monoclinic Ba<sub>2</sub>PtCu (P2<sub>1</sub>/m, monoclinic) by r²SCAN → volume 30.8 Å³ per atom
tetragonal AgCo<sub>4</sub> (I4/m, tetragonal) by TASK → magnetic moment 1.50 μB per atom
orthorhombic LaScAl<sub>2</sub>O<sub>6</sub> (Imm2, orthorhombic), under biaxial strain of -1.6% in the (001) plane by r²SCAN → hole mass (harmonic mean over directions) 1.056 m_e, energy relative to the unstrained cell 7.163 meV/atom, mean in-plane stress, positive in tension -6.838 GPa
tetragonal MgCoAu<sub>2</sub>B (P4/mmm, tetragonal), constrained to the MgCoCu<sub>2</sub>B lattice by BEEF-vdW → density of states within about 0.2 eV of the Fermi level 0.523 states/eV per atom, spin polarisation near the Fermi level -38.97 %, largest spin moment on one atom 0.737 μB
monoclinic Pt<sub>3</sub>Si, under biaxial strain of -1.5% in the (001) plane by r²SCAN → volume 14.7 Å³ per atom
trigonal ordered In<sub>2</sub>Se<sub>0.5</sub>S<sub>0.5</sub> (P-3m1, trigonal) by DFT-LDA → density of states within about 0.4 eV of the Fermi level 0.278 states/eV per atom
monoclinic Lu<sub>6</sub>Se<sub>5</sub> (C2/m, monoclinic) by r²SCAN → shortest distance from Lu to its first shell of neighbours 2.780 Å, longest distance from Lu to its first shell of neighbours 2.912 Å
tetragonal Ag<sub>3</sub>Sn<sub>2</sub>Sb (P4/mmm, tetragonal) by PET-OMat-S (machine-learned potential) → shear modulus (Hill average) 6.81 GPa, Young's modulus (Hill average) 19.67 GPa, elastic constant C11 76.70 GPa, elastic constant C12 54.76 GPa, elastic constant C13 50.97 GPa, elastic constant C33 67.70 GPa
CdI2-type iron(II) bromide, collinear up-up-down state by rVV10 (remark: doubtful) → density of states within about 0.4 eV of the Fermi level 0.955 states/eV per atom, energy relative to the parallel start 63.21 meV per Fe atom
NaCl-type indium monotelluride by r²SCAN → lattice constant a 6.232 Å, density 6.654 g/cm³, mean distance to the nearest neighbour 3.116 Å, shortest distance from In to its first shell of neighbours 3.116 Å, longest distance from In to its first shell of neighbours 3.116 Å; vs experimental value: a = 6.177 Å (298 K); InTe (tetragonal, I4/mcm): density 6.29 g/cm³
tetragonal In<sub>2</sub>BiP (P-4m2, tetragonal) by DFT-LDA → bulk modulus 51 GPa
tetragonal NpRh<sub>2</sub>Ge<sub>2</sub> (I4/mmm, tetragonal), ε = +4.5% along [001], all other strain components zero by DFT-LDA → magnetic moment 0.82 μB per atom
MnCrIr2 (P2/m) by PET-OMat-S (machine-learned potential) → lowest optical phonon at the zone centre (negative if imaginary) 97.53 cm⁻¹
AlB2-type niobium diboride (P6/mmm, hexagonal) by DFT-LDA → density of states within about 0.2 eV of the Fermi level 0.329 states/eV per atom, mean Fermi velocity 8.341 10⁵ m/s
willemite-II silicon nitride, under biaxial strain of +1.5% in the (001) plane by GGA-PBEsol → energy relative to the unstrained cell 4.718 meV/atom, mean in-plane stress, positive in tension 5.392 GPa
C4H3Cl2NS (P21/c), at 6 GPa by MS2 → hole mass (harmonic mean over directions) 1.721 m_e
rhombohedral Hg<sub>4</sub>Mg<sub>3</sub>Se<sub>2</sub>Te<sub>5</sub> (R3m, rhombohedral) by PET-OMAD-S (machine-learned potential) → shear modulus (Hill average) 10.27 GPa, Young's modulus (Hill average) 28.35 GPa, elastic constant C11 58.37 GPa, elastic constant C12 33.23 GPa, elastic constant C13 28.35 GPa, elastic constant C33 60.05 GPa
LaTaO4 (Cmc21), +3% uniaxial strain along [100], other dimensions held by GGA-PBEsol (remark: doubtful) → hole mass (harmonic mean over directions) 2.532 m_e
trigonal Sr<sub>2</sub>In<sub>6</sub>Cd (P-3m1, trigonal) by HSE → calculated band gap 0.00 eV
Ga5Au2SnSb (Imm2) by GGA-PBEsol → volume 21.7 Å³ per atom
tetragonal PbGeTe<sub>6</sub> (P4/mmm, tetragonal), under biaxial strain of +2.4% in the (110) plane by GGA-PBEsol → volume 31.0 Å³ per atom
rhombohedral ordered AlAs<sub>0.875</sub>Sb<sub>0.125</sub> (R3, rhombohedral) by GGA-PBEsol → transverse speed of sound in a polycrystal 3.122 km/s, elastic Debye temperature 370.7 K
orthorhombic ordered Ag<sub>2</sub>Cd<sub>0.5</sub>Hg<sub>0.5</sub>Br<sub>4</sub> (Amm2, orthorhombic) by r²SCAN → onset of strong absorption (10 per μm) 3.198 eV, reflectance at 589 nm 13.78 %, refractive index at 589 nm 2.162, extinction coefficient at 589 nm 0.176, refractive index at 193 nm 2.185, extinction coefficient at 193 nm 0.561
CuZnP2O7 (C2/m) by GGA-PBEsol (remark: not the ground state) → calculated band gap 0.00 eV